Computed values

In the lab, ZnTe (F-43m) shows a band gap of 2.28 eV (298 K). GW (G₀W₀@PBE) gives ZnTe a calculated Eg (direct) of 2.298 eV.

PBE gives InGaAl2N4 (P3m1) a calculated Eg (direct) of 1.036 eV.

GW (G₀W₀@PBE) predicts that Li2BiNbO6 (Amm2, No. 38) (+3% strain applied along the [010] axis) has a calculated Eg (direct) of 1.936 eV.

Experimentally, GaAl2N3 (alloy, P63mc) has a band gap of 4.87 eV (film, optical transmittance and reflectance). HSE06@PBE gives GaAl2N3 (Cm, No. 8) (under biaxial strain of -0.75% in the (010) plane) a calculated Eg (direct) of 4.772 eV.

Experiment gives ZnS (F-43m) a band gap of 3.54 eV (sphalerite, 298 K). HSE06 predicts that zinc-blende ZnS (F-43m) has a calculated Eg (direct) of 3.392 eV.

In experiments on LaOBiS2 (P4/nmm), the optical gap is 1.0 eV (from a Tauc plot that assumes a direct transition, at an unstated temperature, by diffuse reflectance, on a powder). HSE06@PBE predicts that tetragonal LaOBiS2 (+1.5% axial strain along [110] at fixed cross-section) has a calculated Eg (direct) of 1.288 eV.

PBE gives HgZnS2 (P63mc, No. 186) a calculated Eg (direct) of 0.347 eV.

When In2Ge2O7 (C2/m) at ambient pressure is measured, the band gap is 4.43 eV. GW (G₀W₀@PBE) gives thortveitite-type In2Ge2O7 (at a pressure of 10 GPa) a calculated Eg (direct) of 3.937 eV.

Experimentally, Si3N4 (c (cubic), Fd-3m) has a band gap of 4.8 eV. PBEsol gives beta-Si3N4 (P63/m) (started as P63) a calculated Eg (direct) of 4.380 eV.

Experiment gives Bi2Se3 (R-3m) a band gap of 0.27 eV (tetradymite, 298 K). GW (G₀W₀@PBE) predicts that rhombohedral Bi2Se3 (R-3m, No. 166) has a calculated Eg (direct) of 0.411 eV.

LDA gives Ga4TeSe2S (P3m1, No. 156) (+0.5% strain applied along the [11-20] axis) a calculated Eg (direct) of 0.158 eV.

GW (G₀W₀@PBE) gives Sc2Ge2Te5 (P-3m1) a calculated Eg (direct) of 1.028 eV.

HSE06@PBE gives InAl2Sb3 (P3m1) (+0.5% uniaxial strain along [0001]) a calculated Eg (direct) of 1.334 eV.

HSE06 predicts that PbZn3Se2Te2 (Pm) has a calculated Eg (direct) of 1.891 eV.

LDA predicts that Hf2ZrSe6 (P-3m1, No. 164) (remark: doubtful: the gap is so narrow that the bands may be crossed or inverted) has a calculated Eg (direct) of 0.955 eV.

GW (G₀W₀@PBE) predicts that α-PtO2 (P-3m1, No. 164) (under biaxial strain of +2.4% in the (0001) plane) has a calculated Eg (direct) of 2.888 eV.

PBEsol predicts that CsCu2I3 (Cmcm, No. 63) has a calculated Eg (direct) of 1.865 eV.

HSE06 predicts that Sn3SiC4 (P-43m) (-1.2% biaxial strain in the (001) plane) has a calculated Eg (direct) of 2.382 eV.

HSE06@PBE predicts that Y2GeSiO7 (Cm) has a calculated Eg (direct) of 6.168 eV.

HSEsol gives TaVO5 (Pm) a calculated Eg (direct) of 2.253 eV.

Experimentally, Bi0.5Na0.5TiO3 (rhombohedral perovskite, R3c) has a band gap of 3.07 eV (powder, UV-vis absorption). r2SCAN0 gives NaBiTi2O6 (C2/m, No. 12) a calculated Eg (direct) of 4.981 eV.

PBE gives Li8SnO6 (P63cm, No. 185) a calculated Eg (direct) of 2.427 eV.

HSE06@PBE gives an ultrathin sheet of GeBiSbTe4 (isotropic in-plane strain of +1%) a calculated Eg (direct) of 0.961 eV.

HSE06@PBE predicts that AlBN2 (P-4m2, No. 115) (under biaxial strain of -1% in the (100) plane) has a calculated Eg (direct) of 4.332 eV.

GLLB-SC gives an ultrathin sheet of In4TeSeS2 (-2% in-plane uniaxial strain perpendicular to the shortest lattice vector) a calculated Eg (direct) of 2.531 eV.

RPBE gives cubic perovskite KMgF3 (+3.6% biaxial (001) strain at constant perpendicular cell length) a calculated Eg (direct) of 7.127 eV.

PBEsol gives CdHgS2 (P-4m2, No. 115) (-2% strain applied along the [110] axis) (remark: doubtful: the gap is so narrow that the bands may be crossed or inverted) a calculated Eg (direct) of 0.136 eV.

LDA gives Ga5Al3Te8 (P3m1, No. 156) a calculated Eg (direct) of 0.807 eV.

In experiments on WSSe (alloy, P63/mmc), the optical gap is 1.77 eV (1 layer, micro-photoluminescence peak). LDA+SOC gives 2H-WSSe a calculated Eg (direct) of 1.504 eV.

HSE06@PBE predicts that Ru4CSi3 (R3) (remark: doubtful: the step to a band edge, which was taken from another method's bands, may not hold here) has a calculated Eg (direct) of 0.447 eV.

GW (G₀W₀@PBEsol) gives Cs2PtC2 (P-3m1) a calculated Eg (direct) of 1.736 eV.

HSE06@PBE gives MgPb4Se3Te2 (Cm) (+2.25% shear strain between [100] and [010]) a calculated Eg (direct) of 1.273 eV.